Simulation summary

| compound | space group | system | theory | remark | calculated band gap [eV] | experimental value |
|---|---|---|---|---|---|---|
| orthorhombic Br$_{3}$Cs$_{2}$I$_{3}$Pb$_{2}$ | No. 65 | (010) biaxial strain, ε = -0.75% | LAK | - | 1.8 | Br3Cs2I3Pb2 (alloy, Pnma): band gap = 2.17 eV (film, 295 K, optical absorption) |
| trigonal MoNbS$_{2}$Se$_{2}$ | No. 156 | (0001) biaxial strain, ε = -3.6% | r2SCAN+rVV10 | - | 0.0 | - |
| trigonal HgSTeZn | No. 156 | at 1.5 GPa | LAK | - | 0.0 | - |
| orthorhombic FeMnNiPt | No. 47 | - | DFT-PBE | - | 0.0 | - |
| tetragonal GaN$_{4}$Sc$_{2}$Y | No. 139 | - | DFT-HSE06 | - | 1.6 | - |
| orthorhombic MnVZr | No. 74 | +1.5% [010] uniaxial strain | WC | - | 0.0 | - |
| Mg2GeSiN4 | Pc | -1% uniaxial strain along [100] | PBEsol+D3(BJ) | - | 3.6 | - |
| trigonal MnNiSeTe | No. 156 | - | DFT-PBE | - | 0.0 | - |
| hexagonal MoS$_{4}$Ti | No. 187 | -0.75% [1$\bar{1}$00] uniaxial strain | GFN1-xTB (tight binding) | doubtful: it relaxed to a cell whose proportions differ from the given one's by over 8% | 0.1 | - |
| tetragonal CaMgSi (calcium magnesium silicide) | No. 129 | fixed BaMgSi cell | DFT-HSE06 | - | 0.4 | unstrained CaMgSi (Pnma): band gap = 0.26 eV (photoemission) |
| KBiSn2O6 | P4/mmm | - | PBE0 | - | 4.1 | - |
| rhombohedral AlLa$_{2}$LuO$_{6}$ | No. 146 | - | HSE06@PBE | - | 6.2 | - |